{"compound": "Cd2SnSiO6", "space_group": "R3, no. 146", "method": "MACE-MPA-0 (machine-learned potential)", "cell volume per atom [Å³/atom]": 12.1}
{"compound": "GeSi2O6", "space_group": "C222, no. 21", "system": "+1% uniaxial strain along [001]", "method": "PET-OMat-S (machine-learned potential)", "cell volume per atom [Å³/atom]": 14.9}
{"compound": "Ta2Al3C4", "space_group": "P63/mmc, no. 194", "system": "at 7.5 GPa", "method": "DFT-PBEsol", "cell volume per atom [Å³/atom]": 10.7}
{"compound": "TiZr3O8", "space_group": "Pmm2, no. 25", "method": "DFT (LDA)", "cell volume per atom [Å³/atom]": 10.5}
{"compound": "lanthanum tantalate", "space_group": "Cmmm, no. 65", "method": "DFT (r2SCAN)", "cell volume per atom [Å³/atom]": 14.8, "measured": "LaTaO4 (Cmc21): volume = 13.72 Å³/atom (diffraction)"}
{"compound": "TiMn6Al3As3", "space_group": "P-6m2, no. 187", "method": "PET-OMat-S (machine-learned potential)", "cell volume per atom [Å³/atom]": 14.0}
{"compound": "fluorite-type niobium dihydride", "method": "DFT-PBEsol", "cell volume per atom [Å³/atom]": 7.7, "measured": "volume = 7.92 Å³/atom (diffraction)"}
{"compound": "Ti3Nb3C4", "space_group": "P-3m1, no. 164", "method": "DFT-PBEsol", "cell volume per atom [Å³/atom]": 12.5}
{"compound": "AgAl", "space_group": "P-6m2", "method": "SevenNet-0 (machine-learned potential)", "cell volume per atom [Å³/atom]": 17.0, "measured": "AgAl (R-3m): volume = 17.18 Å³/atom (diffraction)"}
{"compound": "KCaWNbO6", "space_group": "F-43m, no. 216", "method": "DFT (r2SCAN)", "cell volume per atom [Å³/atom]": 12.5}
{"compound": "YScH6O6", "space_group": "P-6", "method": "MACE-MPA-0 (machine-learned potential)", "cell volume per atom [Å³/atom]": 8.4}
{"compound": "CSi7", "space_group": "R3, no. 146", "system": "+0.8% biaxial strain in the (0001) plane", "method": "DFT-PBE", "cell volume per atom [Å³/atom]": 16.4}